First-principles data

At the r²SCAN+rVV10 level, the Na-Au compound Na4Au3 in I-43d shows a formation energy of -0.16 eV atom⁻¹.
At the PBEsol level, LiZrNbN3 (lithium zirconium niobium nitride) in Imm2 shows a theoretical density of 6.09 g cm⁻³ and an electronic density of states at the Fermi level N(E_F) of 0.16 per eV per atom.
According to r²SCAN+rVV10, Y6NiI10 (yttrium nickel iodide) in P-1 has a V/N of 36.2 Å^3/atom. Experimentally, it has a volume of 36.06 Å³/atom (293 K, diffraction).
According to r²SCAN, SrHI in P4/nmm has a theoretical density of 4.36 g cm⁻³, an energy above the convex hull of competing phases of -41 meV per atom and a crystal binding energy relative to isolated atoms of 3.16 eV atom⁻¹. Experiment gives it a density of 4.43 g/cm³ (PbClF type, 298 K).
At the r²SCAN+rVV10 level, Pt2OCl2 in I41/amd shows a magnetic moment of 0.00 μ_B/atom.
At the r²SCAN level, SrRh2Si2 in I4/mmm shows a ρ_ph(300 K) along the best-conducting direction (r2SCAN) of 12.93 uOhm cm, a r2SCAN electrical resistivity anisotropy ratio (max/min) of 1.46, a phonon-limited resistivity at 77 K from the Ziman formula (r2SCAN) of 2.37 uOhm cm, a phonon-limited (1/ρ)(dρ/dT) at T = 300 K from r2SCAN of 0.38 % per K, a τ_Drude (300 K, r2SCAN) of 16.4 fs and a Drude plasma frequency calculated with r2SCAN of 4.27 eV.
At the HSE06 level, Cd2SnSe4 in I-4 shows a formation energy of -0.60 eV atom⁻¹.
At the r²SCAN level, Zr2NbC3 (zirconium niobium carbide) in P-3m1 shows a magnetic moment of 0.00 μ_B/atom.